DFT (PBE) gives CaTi2O4 (Cmcm) a magnetic moment per atom of 0.00 μB/atom.
DFT (r2SCAN) gives RhSeI (F-43m) a magnetic moment per atom of 0.00 μB/atom.
DFT (PBEsol) gives Na2S2O7 (P1) a volume of 14.6 A^3/atom. Experimentally, Na2S2O7 (P-1) has a volume of 12.47 Å³/atom (diffraction).
PBE+U gives Co3O5B (P2/m) a calculated bandgap energy of 1.40 eV.
DFT (PBE) predicts that SrSO4 (Cmcm) has a calculated Eg (direct) of 5.99 eV.
DFT (r2SCAN) gives Be3Cr (P6_3/mmc) (no spin) a volume of 8.8 A^3/atom.
DFT (PBE) predicts that VBiO4 (Cc) has a volume of 17.2 A^3/atom. In experiments on VBiO4 (Pbcn), the volume is 13.44 Å³/atom (diffraction).
DFT (r2SCAN) predicts that SnNi6Pa8 (R-3) has a magnetic moment per atom of 0.00 μB/atom.
r2SCAN+U predicts that PdCoF6 (R-3) has a volume of 12.1 A^3/atom.
r2SCAN+U predicts that Lu3Ni2TaO9 (Pna21) has a magnetic moment per atom of 0.00 μB/atom.
DFT (r2SCAN) gives BeB2F8 (I-42d) an ε∞ (r2SCAN) of 1.57.
DFT (r2SCAN) predicts that FeMnO3 (Cc) (remark: the magnetic order is undecided) has a magnetic moment per atom of 0.00 μB/atom.
r2SCANh gives YbLu2O4 (Fd-3m) a volume of 14.9 A^3/atom.
DFT (PBE) predicts that InIr2Dy2 (P4/mbm) (remark: 4f moments left out) has a magnetic moment per atom of 0.00 μB/atom.
r2SCAN+U gives MnF2 (Pbcn) a volume of 12.9 A^3/atom. Experimentally, MnF2 (P42/mnm) has a volume of 13.10 Å³/atom (diffraction).
PBE0 predicts that Tl2SbF5 (Cm) has a volume of 20.2 A^3/atom.